Calculated properties

Crystal  Symmetry  System  expt.  Functional  Remark  Volume [Å³/atom]
SrCrS2  P4/nmm  -  -  PET-OMat-S (machine-learned potential)  -  22.9
AlW7  #123  -  -  PBEsol  -  15.5
C9H6AuClN3PS3  #2  P = 4 GPa  C9H6AuClN3PS3 (P-1) at ambient pressure: volume = 14.03 Å³/atom (100 K, diffraction)  r2SCAN+D3(BJ)  -  11.6
HgMnSeTe  P-4m2  -  -  r²SCAN  not the ground state  30.5